Simulation summary

## Rb2CaMgSb2 (P-4m2), -0.5% uniaxial strain along [001]
evGW0@r2SCAN results
computed Eg: 2.23 eV

## ordered ScTe0.75Se0.25 (Pm-3m, No. 221), Imma-type order, 50% pairs of dissimilar atoms
GGA-PBEsol results
computed Eg: 0.00 eV

## Na4TaNb3N8 (P-4, No. 81)
HSE results
computed Eg: 3.43 eV

## RbCaH3 (rubidium calcium hydride) (Pm-3m, No. 221), +2.4% biaxial strain in (001), no Poisson relaxation
HSE03 results
computed Eg: 4.20 eV

## ZrNb2VN4 (P2/m, No. 10), antiferromagnetic order between adjacent (010) planes
GGA-PBEsol results
computed Eg: 0.00 eV

## W3S2Se2Te2 (P3m1), at 1 GPa
LDA results
computed Eg: 0.53 eV

## hexagonal InGaO3 (P63/mmc)
HSEsol results
computed Eg: 3.14 eV
measured: InGaO3 (β-Ga2O3 type, C2/m): band gap 3.3 eV (approximate)

## MnO2 (I4/m)
r²SCAN results
remark: not the ground state
computed Eg: 1.56 eV
measured: band gap 1.3 eV (α)

## TiZnIn2 (P4/mmm, No. 123)
HSE results
computed Eg: 0.00 eV

## La2Cu2O5 (Pbam, No. 55), +2.4% isotropic strain within the (001) plane
r²SCAN results
computed Eg: 0.00 eV

## Ba2CoPO6 (Fm-3m, No. 225), antiferromagnetic order between adjacent (001) planes
PBEsol+SOC results
remark: doubtful: the gap is so narrow that the bands may be crossed or inverted
computed Eg: 0.12 eV

## chalcopyrite MgSiP2 (I-42d)
MS-B86bl results
computed Eg: 1.64 eV
measured: band gap 2.2 eV

## Ni3Co3Ga2 (Pmmm, No. 47), +2.4% isotropic strain within the (001) plane
GGA-PBEsol results
computed Eg: 0.00 eV

## RuIn3 (P4_2/mnm, No. 136), -1.5% isotropic strain within the (110) plane
r²SCAN results
computed Eg: 0.30 eV

## LuHI2 (P63/mmc), +0.8% uniaxial strain along [11-20]
HSE06+D3 results
computed Eg: 3.76 eV

## ordered InAs0.2Sb0.8 (I-4, No. 82)
HSE12 results
computed Eg: 0.50 eV